Simulation summary

As measured, BaF2 (Fm-3m) has a highest zone-centre phonon of 240.9 cm⁻¹ (fluorite, single crystal, 300 K, Raman spectroscopy). We ran PET-OMat, harmonic, on a structure that the potential relaxed and DFT didn't on cubic barium fluoride (space group Fm-3m) (remark: without LO-TO splitting) and found that its highest zone-center phonon is 236 cm⁻¹.
Experimentally, O7Sr3Ti2 (I4/mmm) has a band gap of 3.2 eV (layered perovskite). When Ruddlesden–Popper O7Sr3Ti2 (structure relaxed at the r²SCAN level) is calculated with PBE0, the calculated band gap is 4.18 eV.